DFT results

Ge2 Ni2 O5 (P-3m1, trigonal) was studied in rev-vdW-DF2, where its volume equals 12.0 Å³/atom.
Within PBE, Cd3SSeTe (Cm) (remark: doubtful) is found to have a hole effective mass (harmonic mean over directions) of 0.152 m_e.
ordered W0.5Mo0.5N (P-3m1, trigonal) was studied in PBEsol, where its D_calc equals 12.91 g/cm3, its nearest-neighbor distance averaged over all atoms equals 2.148 Å, its lattice parameter a equals 2.833 Å and its unit cell dimension c equals 22.79 Å.
Within PBEsol, xenotime yttrium orthophosphate is found to have a volume of 11.9 Å³/atom. In experiments on it, the volume is 11.94 Å³/atom (diffraction).
gold was studied in WC, where its elastic modulus C44 equals 35.10 GPa, its Hill-averaged Poisson ratio equals 0.435, its longitudinal wave speed cL in a polycrystal equals 3.286 km s⁻¹, its polycrystalline transverse sound velocity equals 1.113 km s⁻¹ and its θD from elastic constants equals 146.2 K. Experiment gives Au (Fm-3m) a C44 of 42 GPa (fcc), a Poisson's ratio of 0.42 (hard drawn), a longitudinal speed of sound of 3240 m/s (293 K, hard drawn), a transverse speed of sound of 1190 m/s (fcc) and a Debye temperature of 165 K (fcc, 0 K, calorimetric).
Rb1 S2 Se2 Tl1 Yb2 (R3m, rhombohedral) was studied in RPBE (remark: doubtful), where its N(E) within ~0.2 eV of EF equals 0.787 states/eV per atom.
Within PET-MAD-S 1.6 (machine-learned potential), Cu1 Zr1 (Pm-3m, cubic) is found to have a ΔEf of -0.10 eV/atom.
Within PBE, iron metagermanate (C2/c, monoclinic) is found to have a lattice parameter a of 10.50 Å, a b-axis lattice constant of 9.090 Å, a unit cell dimension c of 5.427 Å, a D_calc of 4.795 g/cm3, a nearest-neighbor distance averaged over all atoms of 1.823 Å and a ∠(a, c) of the conventional cell of 109.3 °. Experiment gives it a = 9.787, b = 9.132, c = 5.195 Å (powder, X-ray diffraction, on the paper's own axes).
ordered SnS1.5Se0.5 (Imm2, orthorhombic) (-2.4% uniaxial strain along [100]) was studied in LDA, where its theoretical Eg (direct) equals 0.404 eV.
monoclinic gallia (-1% uniaxial strain along [010]) was studied in GFN1-xTB (tight binding), where its volume equals 11.1 Å³/atom. In experiments on unstrained Ga2O3 (C2/m), the volume is 10.44 Å³/atom (273 K, diffraction).
C12 Na1 (P6/mmm, hexagonal) was studied in rev-vdW-DF2, where its ΔEf equals -0.03 eV/atom.
Within HSE06@PBE, Mg7 Pb1 Se6 Te2 (Amm2, orthorhombic) (-2.4% uniaxial strain along [001]) is found to have a theoretical Eg (direct) of 2.572 eV.
Within PBEsol, Ru3 Si3 V1 Zr2 (Amm2, orthorhombic) is found to have a ΔEf of -0.82 eV/atom.
Within SevenNet-0 (machine-learned potential), Fe1 Pd3 (Pm-3m, cubic) (on the lattice of Co3Fe) is found to have a B0 of 325 GPa. Experimentally, Fe1 Pd3 (atomically ordered cubic (Cu3Au type), Pm-3m) has a bulk modulus of 183 GPa (high-pressure powder neutron diffraction).
half-Heusler ScNiBi (-2.4% biaxial strain in the (001) plane) was studied in LDA (remark: without LO-TO splitting), where its highest optical phonon frequency at Γ equals 249 cm-1.
Within HSE06@PBE, ordered Hf0.5Zr0.5Se2 (C2/m, monoclinic) (remark: doubtful: the step to a band edge, which was taken from another method's bands, may not hold here) is found to have a theoretical band gap of 0.90 eV.
Within rigid-ion Morse (force field), Ba6SiGeO10 (I-42m) (+1% biaxial strain in the (110) plane, other dimensions held) is found to have a ΔE vs. the undeformed cell of 1.584 meV per atom and a mean in-plane stress (negative in compression) of 1.427 GPa.
Within SevenNet-0+D3(BJ) (machine-learned potential), Mg2HfSiO6 (R3) is found to have a B0 of 160 GPa.
Within PBEsol, Mo1 Nb1 O5 (Amm2, orthorhombic) (+2.4% biaxial strain in the (001) plane, other dimensions held) is found to have a theoretical band gap of 0.00 eV.
Co3 Fe5 (Cmmm, orthorhombic) (+1.5% biaxial strain in the (001) plane, other dimensions held) was studied in MEAM (force field), where its ΔE vs. the undeformed cell equals 6.824 meV per atom and its mean in-plane stress (negative in compression) equals 6.103 GPa.
Within PET-OMat-S (machine-learned potential), Sn3MoSe8 (Pmm2) (remark: doubtful: it includes the strain energy of another functional's geometry) is found to have a ΔEf of -0.17 eV/atom.
Within HSE06@PBE, In1 O7 Si2 Y1 (C2, monoclinic) (-2% uniaxial strain along [001]) is found to have a theoretical band gap of 5.23 eV.
manganese metal (Im-3m, cubic) was studied in PBE (remark: not the ground state; doubtful), where its Young's modulus (Voigt–Reuss–Hill average) equals 160.1 GPa, its elastic modulus C11 equals 261.8 GPa and its Hill-averaged Poisson ratio equals 0.392. Experimentally, Mn (I-43m) has a Young's modulus of 191 GPa (293 K, annealed). Experimentally, Mn (α, complex cubic, I-43m) has a Poisson's ratio of 0.24.
Within r2SCAN, vacancy-ordered double perovskite cesium hexachlorostannate(IV) (+1.5% biaxial strain in the (001) plane) is found to have a theoretical Eg (direct) of 3.197 eV. As measured, unstrained Cs2SnCl6 (Fm-3m) has an optical gap of 4.66 eV (diffuse reflectance).
Within Stillinger-Weber (force field), Hg4S2SeTe (P3m1) (P3m1 order with 40% unlike pairs) is found to have a volume of 27.7 Å³/atom.
Mo2GaC MAX phase (P63/mmc, hexagonal) was studied in PBEsol, where its lattice parameter a equals 3.036 Å, its unit cell dimension c equals 13.07 Å, its D_calc equals 8.713 g/cm3, its nearest-neighbor distance averaged over all atoms equals 2.262 Å, its shortest Ga–neighbor distance in the first coordination shell equals 2.740 Å and its longest center-to-vertex distance in the Ga coordination polyhedron equals 3.036 Å. When it is measured, a = 3.01, c = 13.18 Å (powder) and the density is 8.79 g/cm³ (theoretical density from lattice parameters).
Within EAM (force field), Ag3 Pd1 (I4/mmm, tetragonal) (+1.5% uniaxial strain along [001]) is found to have a ΔE vs. the undeformed cell of 0.620 meV per atom and a uniaxial normal stress (compression negative) of 0.817 GPa.
Within revPBE, Co5 Ru1 (P2/m, monoclinic) is found to have a N(E) within ~0.2 eV of EF of 1.346 states/eV per atom, a spin polarization near the Fermi level of -46.90 % and a largest local magnetic moment (spin contribution) of 1.825 μB.
PbSe (P63/mmc) was studied in LDA (remark: doubtful: it includes the strain energy of another functional's geometry), where its total energy with respect to the NaCl-type structure equals 56.49 meV per atom.
Within PBEsol+D3(BJ), ordered Cd0.25Zn0.75S0.75Se0.25 (R3m, rhombohedral) (+1% biaxial strain in the (0001) plane) is found to have a theoretical band gap of 1.34 eV.
Co1 La2 Ni2 (Cmce, orthorhombic) was studied in PBE, where its ΔEf equals -0.24 eV/atom.
Within PET-OMat-S (machine-learned potential), Ba2FeTaO6 (P4/mmm) (remark: not the ground state) is found to have an elastic modulus C44 of 96.46 GPa, a Hill-averaged Poisson ratio of 0.235, a longitudinal wave speed cL in a polycrystal of 6.033 km s⁻¹, a polycrystalline transverse sound velocity of 3.550 km s⁻¹ and a θD from elastic constants of 487.4 K.